O6SbSr2V (space group Pm), [100] axis strained uniaxially by -1% by GGA-PBE -> average volume per atom 16.3 Å³/atom
Al6CuRu2 (space group C2/m) by GGA-PBEsol -> average volume per atom 13.8 Å³/atom
Al2O6SrZr (space group Imm2), (001) plane strained biaxially by +0.8% by GGA-PBE -> average volume per atom 10.7 Å³/atom
NbTi (space group Cmmm) by GGA-PBE -> average volume per atom 17.6 Å³/atom
La4N2Se3 (space group Pnnm) by r²SCAN+D3(BJ)-ATM -> average volume per atom 25.8 Å³/atom
ScTiO3 (space group Pm-3m), at 4 GPa by GGA-PBEsol -> average volume per atom 10.8 Å³/atom
NbW (space group Pm-3m), under 16 GPa pressure by GGA-PBEsol -> average volume per atom 15.6 Å³/atom
BeAl2CSi (space group P3m1), at 3 GPa by DFT-LDA -> average volume per atom 13.8 Å³/atom
WN (space group I4/mmm) by rev-vdW-DF2 -> average volume per atom 11.8 Å³/atom [measured: WN (P-6m2): volume 10.23 Å³/atom (diffraction)]
C2ErTa (space group R-3m) by GGA-PBEsol -> average volume per atom 12.4 Å³/atom
Ni3Rb2S4 (space group Fmmm) by r2SCAN meta-GGA -> average volume per atom 22.3 Å³/atom
HfMgO6PbSr (space group Pmm2) by GGA-PBEsol -> average volume per atom 14.5 Å³/atom